Calculated properties

rev-vdW-DF2 predicts that GaB5N3Sb3 (P3m1, trigonal) (at 4.5 GPa) has a D(E) averaged from about 0.4 eV below to about 0.4 eV above EF of 0.230 states/eV per atom.

DFT-PBE predicts that Pt6FeMn (P4/mmm, tetragonal) (-1.6% biaxial strain in the (100) plane) has a D(E) averaged from about 0.2 eV below to about 0.2 eV above EF of 0.806 states/eV per atom, a spin polarization around the Fermi energy of 2.19 % and a largest local spin magnetic moment μ_spin of 3.765 μB.

DFT-HSE06 predicts that ordered In0.6Ga0.4As (R3m, rhombohedral) (+1.6% biaxial strain in the (11-20) plane) has a calculated electronic band gap of 0.16 eV.

LAK predicts that FeAl (Pm-3m) (remark: doubtful) has a volume per atom of 13.3 A^3/atom. In experiments on it, the volume is 12.32 Å³/atom (diffraction).

PET-OMat-S (machine-learned potential) predicts that TeSO6 (I4/mmm) (at 7.5 GPa) has a volume per atom of 11.5 A^3/atom.

DFT-PBE gives ordered Ta0.5Nb0.5C (Imma, orthorhombic) a volume per atom of 11.2 A^3/atom.

CHGNet 0.3.0+D3(BJ) (machine-learned potential) gives CdI2-type hafnium diselenide a bulk modulus B of 30 GPa.

PBE+D3(BJ) predicts that GaCuCl4 (P2/m, monoclinic) has a mean bond length between the Ga site and its 6 nearest neighbours of 2.412 Å.

DFT (LDA) gives a 2D form of tin monoxide (+4% biaxial strain in its plane) a calculated direct band gap of 2.361 eV.

DFT-PBEsol gives Al2InScO6 (R3, rhombohedral) (+2% biaxial strain in the (11-20) plane) (remark: without LO-TO splitting) a highest optical phonon frequency at Γ of 662 cm⁻¹.

HSE06@PBE gives Sr2ZrHfO6 (P4/mcc) a calculated electronic band gap of 5.62 eV.

DFT-PBE gives zinc blende scandium nitride (F-43m, cubic) (remark: without LO-TO splitting) a highest optical phonon frequency at Γ of 486 cm⁻¹. In experiments on ScN (Fm-3m), the highest zone-centre phonon is 340.7 cm⁻¹ (film, spectroscopic ellipsometry).

DFT-PBEsol gives WNbAsP3 (Cm, monoclinic) (at 8 GPa) a volume per atom of 14.9 A^3/atom.

PET-OMAD-S (machine-learned potential) predicts that ScYN2 (C2/m) has a formation energy from the elements of -1.94 eV atom⁻¹.

PBE+U predicts that Zn2Gd2O5 (C2/c, monoclinic) has a volume per atom of 13.9 A^3/atom.

DFT-PBE predicts that ZnCo3F8 (P2/m, monoclinic) (-3% uniaxial strain along [010]) has a largest local spin magnetic moment μ_spin of 2.705 μB, a strain energy per atom of 4.210 meV per atom and a uniaxial stress σ (positive in tension) of -3.506 GPa.

DFT-PBE predicts that ZnCdSSe (Pmm2, orthorhombic) (+1.6% uniaxial strain along [001], other dimensions held) has a strain energy per atom of 1.181 meV per atom and a uniaxial stress σ (positive in tension) of 1.180 GPa.

DFT (LDA) gives AlBP2 (P-6m2) (at 3 GPa) a D(E) averaged from about 0.4 eV below to about 0.4 eV above EF of 0.288 states/eV per atom.

DFT-PBEsol predicts that Zr4CAs4 (I4/mmm, tetragonal) (-2.4% biaxial strain in the (001) plane) (remark: doubtful) has a strain energy per atom of 10.08 meV per atom.

WC gives ordered AlP0.5As0.5 (P3m1, trigonal) (+3.6% shear strain between [1-100] and [0001]) (remark: doubtful) an electron effective mass of 0.32 m_e.

DFT-PBEsol gives beta-AlGaO3 (C2/m, monoclinic) (+3% uniaxial strain along [010], other dimensions held) a hole conductivity effective mass (directional harmonic mean) of 5.545 m_e.

DFT-PBE predicts that ordered Sn0.5Ge0.5 (P2/c, monoclinic) has a formation energy from the elements of 0.16 eV atom⁻¹.

DFT-PBE gives Co2Ho2TmGe7 (Amm2, orthorhombic) a formation energy from the elements of -0.58 eV atom⁻¹.

DFT-PBEsol predicts that KO4I (I4_1/a, tetragonal) has a density of 3.720 g/cc, a mean NN distance of 1.952 Å, an a-axis lattice constant of 5.753 Å, a lattice constant c of 12.41 Å and a mean bond length between the K site and its 8 nearest neighbours of 2.796 Å. In the lab, it shows a density of 3.618 g/cm³ (tetragonal, 288 K) and a = 5.75, c = 12.63 Å (tetragonal).